With DFT-PBEsol, we obtain for orthorhombic In2SbAsS6 in Pmn21 (remark: doubtful) an average high-frequency dielectric constant of 9.722 and a n_avg (long-wavelength limit, mean over directions) of 3.118.
With DFT-PBEsol, we obtain for triclinic ordered AgTe0.25S1.75 in P1 ((001)-plane biaxial strain: +2.4%) (remark: doubtful) an average high-frequency dielectric constant of 9.937 and a n_avg (long-wavelength limit, mean over directions) of 3.152.
Calculations on cubic BAs in F-43m (at 6 GPa) with DFT (r2SCAN) yield an average high-frequency dielectric constant of 9.183, a n_avg (long-wavelength limit, mean over directions) of 3.030 and a linear birefringence (e-ray index minus o-ray index) of 0.000. In the lab, BAs (F-43m) at ambient pressure shows a refractive index of 3.02 (single crystal, at 778 nm, Brewster angle).
Calculations on Ca5As7P in Cm with DFT-PBEsol (remark: doubtful) yield an average high-frequency dielectric constant of 12.62 and a n_avg (long-wavelength limit, mean over directions) of 3.553.
With SG4, we obtain for monoclinic Ac4N2O2BrCl in Cm an average high-frequency dielectric constant of 5.058 and a n_avg (long-wavelength limit, mean over directions) of 2.249.
With DFT-PBEsol, we obtain for monoclinic Y2Ag2Se3S in Cm an average high-frequency dielectric constant of 8.387 and a n_avg (long-wavelength limit, mean over directions) of 2.896.
Calculations on orthorhombic Ca2PtO4 in Cmmm with DFT (LDA) yield an average high-frequency dielectric constant of 4.414 and a n_avg (long-wavelength limit, mean over directions) of 2.101.
Calculations on rutile titania in P42/mnm (shear strain of +3.6% between the [110] and [001] directions) with DFT-PBEsol yield an average high-frequency dielectric constant of 7.897 and a n_avg (long-wavelength limit, mean over directions) of 2.810. In the lab, unstrained TiO2 (rutile, P42/mnm) shows an electronic permittivity of 7.37 (weighted mean over directions) and a refractive index of 2.9 (larger of the two principal indices).
Calculations on tetragonal ordered In0.75Al0.25P in I-42m ((100)-plane biaxial strain: -1.6%) with r2SCAN+D3(BJ)-ATM yield an average high-frequency dielectric constant of 8.868 and a n_avg (long-wavelength limit, mean over directions) of 2.978.
With DFT-PBEsol, we obtain for tetragonal Cs3TlCl4 in I4/mmm an average high-frequency dielectric constant of 2.900, a n_avg (long-wavelength limit, mean over directions) of 1.703 and a linear birefringence (e-ray index minus o-ray index) of -0.004.
Calculations on Cs2KH6N3 in Cm with DFT-PBEsol yield an average high-frequency dielectric constant of 2.912 and a n_avg (long-wavelength limit, mean over directions) of 1.706.
Calculations on Y2Se3 in C2/c with DFT (r2SCAN) yield an average high-frequency dielectric constant of 6.482 and a n_avg (long-wavelength limit, mean over directions) of 2.546.
With DFT-PBEsol, we obtain for tetragonal Cs4OBrI in I4mm (remark: doubtful) an average high-frequency dielectric constant of 3.037 and a n_avg (long-wavelength limit, mean over directions) of 1.743.
With DFT-PBEsol, we obtain for rhombohedral BaSr2In3Sn3H3 in R3 (remark: doubtful) an average high-frequency dielectric constant of 18.34 and a n_avg (long-wavelength limit, mean over directions) of 4.282.
With DFT-PBEsol, we obtain for Y2ScInN4 in Cmmm (remark: doubtful) an average high-frequency dielectric constant of 10.36 and a n_avg (long-wavelength limit, mean over directions) of 3.218.
Calculations on tetragonal BaAu2O2 in I41/amd with DFT-PBEsol yield an average high-frequency dielectric constant of 6.884 and a n_avg (long-wavelength limit, mean over directions) of 2.624.